C4H4Li2O6 (P21/c): theory against experiment

Volume
- expt.: 9.07 Å³/atom (120 K, diffraction)
- calculated, r²SCAN+rVV10: 8.78 Å³/atom